DFT results

Task: estimate the LC-ωPBE result for stannite Cu2CdSnSe4 (I-42m).
Answer: theoretical band gap 4.86 eV
In the lab, Cu2CdSnSe4 (I-42m) shows a band gap of 0.96 eV.

Q: What does HSE06 give for MgLi2TiSe4 (I-4)?
A: The theoretical band gap is 2.94 eV.

Q: What does r²SCAN+SOC give for MoCo3 (Pm-3m, no. 221)?
A: The theoretical band gap is 0.00 eV.

Task: estimate the r²SCAN+D3(BJ) result for CdAlSbSe (R3m, no. 160).
Answer: theoretical band gap 0.89 eV

Task: estimate the GW (G0W0@HSE06) result for MgCuGaSe3 (Cm, no. 8).
Answer: theoretical band gap 1.49 eV

Task: estimate the OFR2 result for SrSi2 (P-3m1).
Answer: theoretical band gap 0.00 eV
Experimentally, SrSi2 (SrSi2 type, P4332) has a band gap of 0.04 eV (thermal gap from carrier density at 180-300 K, Hall carrier density).

Q: What does HSE06 give for KLi2As (Pmmn)?
A: The theoretical band gap is 1.36 eV.

Task: estimate the DSH result for InB4N5 (Imm2, no. 44) (pressurized to 4.5 GPa) (remark: doubtful: differences from other cells or methods may come from unequal k-meshes, smearings or other settings).
Answer: theoretical band gap 3.77 eV

Task: estimate the rSCAN result for HfTiMoAg (P4mm, no. 99).
Answer: theoretical band gap 0.00 eV

Q: What does HSE03 give for PtAl4Si (R-3m, no. 166)?
A: The theoretical band gap is 0.00 eV.

Q: What does DD-r²SCANH give for BaSrMgMoO6 (F-43m, no. 216) (pressurized to 15 GPa)?
A: The theoretical band gap is 4.29 eV.

Task: estimate the HSE06 result for Pb4CdSTe4 (R3m, no. 160) ([11-20]–[1-100] shear strain: +2.4%) (remark: doubtful: the k-points may have missed a band edge, or a crossing of bands).
Answer: theoretical band gap 0.96 eV

Task: estimate the GW (G0W0@PBE) result for YScAlN3 (P3m1, no. 156).
Answer: theoretical band gap 1.03 eV

Q: What does r²SCAN+SOC give for BeCuAgGeS4 (I-4, no. 82)?
A: The theoretical band gap is 0.79 eV.

Task: estimate the vdW-DF3-opt1 result for Rb2LiInBr2Cl4 (P-1, no. 2).
Answer: theoretical band gap 3.03 eV

Q: What does HSE06 give for LaYC4 (Cmmm, no. 65)?
A: The theoretical band gap is 0.00 eV.

Q: What does HSE06 give for V2In (I4/mmm, no. 139) (+3% strain applied along the [001] axis)?
A: The theoretical band gap is 0.00 eV.

Task: estimate the PBEsol result for K4IBrCl2F4 (Amm2, no. 38) (-4.5% equibiaxial strain in (001)).
Answer: theoretical band gap 1.88 eV

Task: estimate the GW (G0W0@PBE) result for fluorite-type SrCl2 (Fm-3m) (-4.5% biaxial strain in the (001) plane).
Answer: theoretical band gap 7.42 eV
In experiments on unstrained SrCl2 (Fm-3m), the band gap is 7.5 eV (Cl K and L2).

Q: What does HSE06 give for BaCoPtP2 (I-4m2, no. 119)?
A: The theoretical band gap is 0.00 eV.

Task: estimate the optB88-vdW result for GaSbSeTe2 (C2/m, no. 12) (keeping the ScSbSeTe2 lattice).
Answer: theoretical band gap 0.00 eV

Q: What does optB88-vdW give for Rb4KH5 (R-3m)?
A: The theoretical band gap is 3.01 eV.

Q: What does mTASK give for Zn3SSe2 (I-4m2, no. 119) (+1.6% equibiaxial strain in (001))?
A: The theoretical band gap is 3.23 eV.

Task: estimate the HSE06 result for Sr4TiSnO8 (C2/m, no. 12).
Answer: theoretical band gap 5.01 eV